{"compound": "monoclinic In4Tl2GeSe8", "space_group": "P2_1", "method": "r²SCAN, an upper bound", "potential well depth ΔE of the polar state [meV per atom]": 4.5, "polarization switching barrier [meV per atom]": 4.5}
{"compound": "NaCa3Ni4H12", "space_group": "Im-3m", "method": "r2SCAN meta-GGA", "computed band gap [eV]": 0.00}
{"compound": "PtHg", "space_group": "P4/mmm", "method": "r2SCAN meta-GGA", "calculated density [g/cc]": 18.66, "energy relative to competing phases [meV per atom]": 84, "E_coh [eV atom⁻¹]": 3.07, "density of states at the Fermi level [per eV per atom]": 0.24}
{"compound": "rhombohedral ordered Sn0.5Ge0.5Te0.5Se0.5", "space_group": "R3m", "method": "r²SCAN+rVV10", "E_f [eV atom⁻¹]": -0.23}
{"compound": "triclinic Ta2Mg5CaO2N6", "space_group": "P1", "method": "r2SCAN meta-GGA", "computed band gap [eV]": 1.73}
{"compound": "Sr2IrO4", "space_group": "Cmce", "experimental value": "Sr2IrO4 (I41/acd): saturation moment per atom 0.0071 μB (polycrystal, 5 K, weak ferromagnet, moment at 70 kOe, vibrating sample magnetometer); Sr2IrO4 (tetragonal layered perovskite, I41/acd): ordered moment 0.208 μB (single crystal, for Ir, 4 K, single-crystal neutron diffraction)", "method": "r2SCAN meta-GGA", "maximum magnetic moment on an individual atom [μ_B]": 0.35, "μ_0M_s [T]": 0.00, "ferromagnetic stabilization energy relative to the lowest competing magnetic order [meV per magnetic atom]": -7}
{"compound": "trigonal SnO (tin(II) oxide)", "space_group": "P31c", "system": "(10-10) slab", "method": "r²SCAN+rVV10", "E_surf [J/m²]": 0.40}
{"compound": "monoclinic V2SiB2O10", "space_group": "C2", "method": "r²SCAN+U", "net magnetization [μ_B/atom]": 0.00}
{"compound": "tetragonal MoBa2O5", "space_group": "I4cm", "method": "r2SCAN meta-GGA", "average volume per atom [Å3/atom]": 17.9}
{"compound": "L12 GaPt3", "space_group": "Pm-3m", "method": "r2SCAN meta-GGA", "modulus of rigidity [GPa]": 87, "Young's modulus of elasticity [GPa]": 234}
{"compound": "tetragonal In2ZnGeN4", "space_group": "I-42m", "method": "r²SCAN+rVV10", "E_f [eV atom⁻¹]": -0.23}
{"compound": "trigonal GaPtLi", "space_group": "P-3m1", "system": "spin-orbit: if heavy", "method": "the Boltzmann equation for a metal (on r²SCAN's electron-phonon coupling, with PBEsol's spin-orbit correction)", "intrinsic (phonon-limited) resistivity ρ_e-ph at T = 300 K (r²SCAN plus SOC correction, if any) [uOhm cm]": 12.44, "r2SCAN electron-phonon resistivity at 300 K in the lowest-resistivity direction, including any SOC correction [uOhm cm]": 12.30, "ρ_max/ρ_min over directions (r2SCAN, SOC-corrected where applicable)": 1.03, "electron MFP at 300 K (r²SCAN, incl. SOC correction if any) [nm]": 8.9, "r2SCAN Drude scattering time τ of electrons at 300 K, including any SOC correction [fs]": 9.2, "ρ(300 K) for 8 nm × 8 nm wire (r2SCAN, SOC-corrected where applicable) [uOhm cm]": 22.6}
{"compound": "orthorhombic Sn2CsGeSb3", "space_group": "Pnma", "system": "temperature: 900, bands: hse06, carriers: electrons, doping: 19", "method": "phonons at Γ and the response to a field (r²SCAN)", "relative permittivity ε_r (static, AMSET input)": 14.8, "ħω_po [meV]": 9}
{"compound": "orthorhombic ordered EuTa2W0.5Mo0.5S6", "space_group": "Amm2", "system": "temperature: 300", "method": "r2SCAN meta-GGA", "remark": "without scattering by spins", "largest eigenvalue of κ_lat (r2SCAN, phonon BTE, T = 300 K) [W m-1 K-1]": 11.87, "isotopically pure average lattice thermal conductivity at 300 K (r2SCAN, BTE) [W m-1 K-1]": 8.65, "lattice thermal conductivity κ_a at 300 K from r2SCAN BTE calculations [W m-1 K-1]": 2.34, "component of the lattice thermal conductivity tensor along b at 300 K (DFT-r2SCAN, BTE) [W m-1 K-1]": 11.19, "r2SCAN BTE lattice thermal conductivity along c at 300 K [W m-1 K-1]": 11.87}
{"compound": "trigonal Ta2Ca3N4", "space_group": "P-3m1", "method": "r2SCAN meta-GGA", "net magnetization [μ_B/atom]": 0.00}
{"compound": "cubic Bi4InY3", "space_group": "Pm-3m", "method": "r2SCAN meta-GGA", "bulk modulus B_0 [GPa]": 55}
{"compound": "tetragonal In2La5Ca", "space_group": "I4/mmm", "method": "r2SCAN meta-GGA", "remark": "the magnetic order is undecided", "net magnetization [μ_B/atom]": 0.00}
{"compound": "BaPd", "space_group": "Cmcm", "method": "r2SCAN meta-GGA", "bulk modulus B_0 [GPa]": 34}
{"compound": "Sc2HfN3", "space_group": "P-3m1", "method": "r2SCAN meta-GGA", "width of the transparency window above the lowest plasmon [eV]": 0.75, "hyperbolic bandwidth [eV]": 0.00, "CIELAB chroma": 69, "lightness index L*": 45, "redness (a*)": 69, "b* (yellowness/blueness)": -1}
{"compound": "(103) orthorhombic TaTiB2 surface", "space_group": "Pmmm", "method": "r2SCAN meta-GGA", "vacuum work function [eV]": 4.61}
{"compound": "monoclinic InSbSe", "space_group": "Pm", "method": "r²SCAN+rVV10", "average volume per atom [Å3/atom]": 33.4}
{"compound": "orthorhombic ordered Cd0.5Zn0.5P2", "space_group": "C222_1", "method": "HSEsol", "net magnetization [μ_B/atom]": 0.00}
{"compound": "orthorhombic NaGa3N6", "space_group": "Pmn2_1", "method": "G0W0 from r²SCAN", "min. E_g^dir (G0W0, r2SCAN start) [eV]": 3.78, "r2SCAN-based G0W0 direct–fundamental gap difference [eV]": 0.00}
{"compound": "trigonal PdLi2C2", "space_group": "P-3m1", "method": "HSE06 hybrid DFT", "clamped-ion dielectric permittivity ε(∞)": 8.72, "lowest optical phonon frequency at Γ [cm⁻¹]": 165, "highest zone-centre phonon wavenumber with the longitudinal-optical (LO) correction [cm⁻¹]": 1958}